DFT results

PbCdTe2 in I4/mcm, at 1.5 GPa | DFT-PBE | computed VBM–CBM gap 0.25 eV
LiH2N in P42/ncm | HSEsol | computed VBM–CBM gap 4.85 eV
MgPb2Sn3S6 (magnesium lead tin sulfide) in P4/mmm, #123 | WC | computed VBM–CBM gap 0.00 eV
NaScO2 (sodium scandium oxide) in I41/amd, #141 | DFT-HSE06 | computed VBM–CBM gap 5.33 eV
ZnHfO3 (zinc hafnium oxide) in R3c, #161, sheared by +1.5% between the [11-20] and [0001] axes | optB88-vdW | computed VBM–CBM gap 3.81 eV
wurtzite aluminum nitride, uniaxially strained by +1% along [0001] | GW (G0W0@LDA) | computed VBM–CBM gap 5.85 eV [measured: unstrained AlN (wurtzite, P63mc): band gap = 6.2 eV (300 K, direct)]
KMgP (potassium magnesium phosphide) in P4/nmm, #129, biaxially strained by -4.5% in the (110) plane, cell otherwise fixed | HSE06@PBE | computed VBM–CBM gap 2.84 eV
Ga3InSe3S in P3m1, #156, +1.5% [0001] uniaxial strain, lateral dimensions fixed | PBE0 | computed VBM–CBM gap 2.44 eV
ZrHfO3Se in Pmm2, #25 | PBE0@PBE | computed VBM–CBM gap 2.70 eV
sodium lanthanum sulfide in R-3m, #166, at the lattice parameters of NaLuS2 | DFT-PBE | computed VBM–CBM gap 1.85 eV
SnZn2SiO6 in R3, #146, (0001) plane strained biaxially by +2.4% | DFT-PBEsol | computed VBM–CBM gap 1.93 eV
ordered In0.25Al0.75P in R3m, #160 | GW (G0W0@PBE) | computed VBM–CBM gap 1.90 eV
Na3TaO8 (sodium tantalum oxide) in I-42m, #121 | HSE06@PBE | computed VBM–CBM gap 5.10 eV
tantalum(V) oxide in Pbam, #55 | DFT-PBE | computed VBM–CBM gap 3.03 eV [measured: Ta2O5 (phase not stated): band gap = 3.9 eV]
WTe2, sheet | DFT-r2SCAN | computed VBM–CBM gap 1.12 eV
Nb2TiVSe8 in C2/m | HSEsol | computed VBM–CBM gap 0.00 eV
Ru4Ge3Si in R3, +1% biaxial strain in the (0001) plane | HSE06@PBE (remark: doubtful: the step to a band edge, which was taken from another method's bands, may not hold here) | computed VBM–CBM gap 0.25 eV
AgMn3Fe2O8 (silver manganese iron oxide) in R3m, #160, under an applied pressure of 3 GPa | DFT-PBEsol | computed VBM–CBM gap 0.00 eV
nickel disilicide in I4/mcm, #140 | DFT (LDA) | computed VBM–CBM gap 0.00 eV
cubic perovskite cesium tin tribromide, under an applied pressure of 0.5 GPa | PBE+D3 | computed VBM–CBM gap 0.43 eV
wurtzite gallium(III) phosphide | GW (G0W0@PBE) | computed VBM–CBM gap 2.12 eV [measured: GaP (wurtzite, P63mc): band gap = 2.13 eV (nanostructure, 4 K)]
ordered Mg0.5Cd0.5Te in P-4m2, #115, uniaxially strained by +2.4% along [001] | GW (G0W0@PBE) | computed VBM–CBM gap 2.45 eV
MnCoB2 (manganese cobalt boride) in Pmn21, #31 | DFT (LDA) | computed VBM–CBM gap 0.00 eV
ZrTiO4 in Cm | DFT (LDA) | computed VBM–CBM gap 3.15 eV [measured: ZrTiO4 (alloy, Pbcn): band gap = 3.65 eV (diffuse reflectance at room temperature)]
SnGeS2Se2, 2D slab | DFT-HSE06 | computed VBM–CBM gap 1.14 eV
BaSrPb2O6 (barium strontium lead oxide) in Imm2, #44, sheared by +1.5% between the [100] and [010] axes | PBE0@PBE | computed VBM–CBM gap 1.46 eV
C in Fd-3m | DFT-HSE06 | computed VBM–CBM gap 5.34 eV [measured: band gap = 5.47 eV (diamond II)]
ordered GaSe0.75S0.25 in P3m1, #156 | DFT-HSE06 | computed VBM–CBM gap 1.84 eV
ordered Na0.25Li1.75O in P-43m, #215, sheared by +4.5% between the [110] and [001] axes | WC | computed VBM–CBM gap 4.29 eV
ReW2O9 (rhenium tungsten oxide) in P-3m1, #164, uniaxially strained by -1% along [11-20] | SCAN | computed VBM–CBM gap 0.00 eV
YSc2InN4 (yttrium scandium indium nitride) in I-4m2, #119 | GW (G0W0@PBE) | computed VBM–CBM gap 1.57 eV
BAs, sheet | DFT-PBE | computed VBM–CBM gap 0.77 eV